{"compound": "HfZrTi₂Si₈", "space_group": "Amm2", "system": "neutral Si monovacancy (site 4 of 6), 36-atom cell", "method": "DFT-r2SCAN", "D(E) averaged from about 0.4 eV below to about 0.4 eV above E_F [states/eV per atom]": 0.268}
{"compound": "HfZrN2", "space_group": "P-6m2", "system": "neutral N vacancy, 36-atom cell", "method": "DFT (LDA)", "D(E) averaged from about 0.4 eV below to about 0.4 eV above E_F [states/eV per atom]": 0.273}
{"compound": "PtCoO₂ delafossite", "method": "DFT-PBEsol", "lattice parameter along the a axis [Å]": 2.807, "c-axis lattice parameter [Å]": 17.73, "experiment": "a = 2.82, c = 17.8 Å (delafossite)"}
{"compound": "Sn₃S₂Se₄", "space_group": "C2/m", "method": "PBE+D3(BJ)", "orientationally averaged effective hole mass (harmonic average) [mₑ]": 0.813}